DFT results

[r2SCAN+D3(BJ)] monoclinic C5H12N2S (No. 14) (remark: doubtful: two programs disagree under rVV10): atomic volume = 8.8 Å3/atom; vs experiment: volume 9.82 Å³/atom (293 K, diffraction)
[DFT-HSE06] tetragonal Se2TeZn3 (No. 119), uniaxial strain ε = +3% along [100]: atomic volume = 25.3 Å3/atom
[WC] tetragonal InS (No. 139), at a pressure of 1.5 GPa: theoretical band-gap energy = 0.00 eV; vs experiment: InS (orthorhombic, Pnnm) at ambient pressure: band gap 1.9 eV
[MACE-MPA-0 (machine-learned potential)] rhombohedral Pt6Ta7 (No. 166), uniaxial strain ε = -0.5% along [11-20]: atomic volume = 16.8 Å3/atom